Calculated properties

| formula | symmetry | case | method | calculated band gap E_g [eV] | experiment |
|---|---|---|---|---|---|
| GeSi₂ | P3m1 | - | B3LYP | 1.7 | - |
| RbLiSO | P3m1 | - | r2SCAN0 | 2.9 | - |
| KF | Fm3̄m | +2.4% (001) biaxial strain, out-of-plane dimension fixed | GW (G0W0@LDA) | 9.9 | unstrained KF (Fm-3m): optical gap 9.8 eV (lowest absorption peak) |
| α-GeTe | - | - | HSE06@PBE | 0.8 | band gap 0.6 eV (distorted rock salt) |